{"compound": "gas-phase reaction Si(OCH3)3(CH2CH2CH3) + Si(OH)(CH3)(OSiH3)2 → Si(CH3)(OSiH3)2(OSi(OCH3)2(CH2CH2CH3)) + CH3OH", "system": "second reactant: a molecular model of a silanol beside a methyl; surface modeled: a low-k organosilicate", "method": "transition-state theory with Eckart tunneling on ωB97M-V//ωB97X-D3(BJ)", "remark": "not checked against measurements", "decadic logarithm of the fraction of reactive collisions in the infinite-pressure limit at 100 °C": -16.6, "decadic logarithm of the fraction of reactive collisions in the infinite-pressure limit at 200 °C": -15.1, "decadic logarithm of the fraction of reactive collisions in the infinite-pressure limit at 300 °C": -14.0, "decadic logarithm of the fraction of reactive collisions in the infinite-pressure limit at 400 °C": -13.2}
{"compound": "rutile SnO2", "space_group": "P42/mnm", "system": "vacancy on O's site, charge +2, no free-carrier scattering, 1e20 defects/cm³, averaged over directions", "method": "PBEsol (partly with r²SCAN force constants) + T-matrix and Boltzmann transport", "remark": "the same calculation in r2SCAN missed its lab check on dopants that give free carriers; the defect's scattering is probably a little low; a lower structure may have been missed; this charge state may not be the stable one", "κ_ph at T = 200 K [W/m·K]": 40.8, "κ_ph at T = 400 K [W/m·K]": 21.4, "κ_ph at T = 600 K [W/m·K]": 14.5}
{"compound": "Ni2YGe2", "space_group": "#139", "method": "LAK", "remark": "not checked against measurements", "ρ₀λ product along a (constant mean free path approximation) [×10⁻¹⁶ Ω m²]": 12.3, "(ρ₀λ)_c, constant mean free path [×10⁻¹⁶ Ω m²]": 9.43, "product of bulk resistivity and electron mean free path, averaged over current directions, with constant mean free path [×10⁻¹⁶ Ω m²]": 11.2}
{"compound": "gaseous InMe3⁻", "system": "doublet, anion of: trimethylindium (TMIn)", "method": "ωB97X-D3(BJ)", "net atomic charge of indium in the Hirshfeld scheme [e]": 0.09, "sum of Hirshfeld atomic charges within each CH3 ligand [e]": -0.36, "Hirshfeld spin on In": 0.75, "Hirshfeld spin population on each methyl ligand": 0.08}
{"compound": "one Bi atom on free-standing monolayer 1H-MoS2 with one Mo vacancy", "method": "HSE06+rVV10 on r²SCAN+rVV10 geometries", "remark": "the same calculation in r2SCAN+rVV10 missed its lab check", "adsorption energy at the most stable site, relative to the isolated atom (positive = bound) [eV]": 4.76, "saddle-point energy for permeation relative to the free atom [eV]": -2.68, "relative energy of the deepest site (zero: adatom on pristine sheet) [eV]": -4.39, "ΔE_TS for passing through the sheet (ref. adatom on pristine sheet) [eV]": -2.31}
{"compound": "Re at the coincidence interface of Mo(110) with Al-terminated α-Al2O3(0001)", "system": "substituting for Mo 1.5 Å from the interface plane, one solute atom per 0.77 nm², matched at 11:4 surface cells, rotated by 7.1°, Al2O3 strained by 2.4% and -3.9%", "method": "r²SCAN", "remark": "not checked against measurements; an idealized interface, with no sites tried inside the Al2O3; the cell's two interfaces act on each other across the thin layer", "ΔE_seg (bulk Mo substitutional reference, negative = exothermic segregation) [eV]": -0.21}
{"compound": "clean Si(111)-2×2 with adatoms", "system": "band of the antisymmetric Si-H stretch of SiH2 bonded to C and Si (one mode per cell) at the reacting site after the step SiH3CH3(g) → SiH2CH3* + H* (at an adatom and the nearest rest atom (bare Si and bare Si)), computational cell 1.5 nm² in area", "method": "r²SCAN+rVV10", "remark": "not checked against measurements; this method's intensities are noisy on Si and Ge, and weak ones by twofold or more; the product may have lower forms", "IR intensity per cell from the dynamic dipole normal to the surface [km/mol]": 0.7}
{"compound": "face-centered cubic gold", "method": "PBEsol", "lattice parameter a [angstrom]": 4.083, "measured": "a = 4.079 Å (face-centred cubic, X-ray diffraction)"}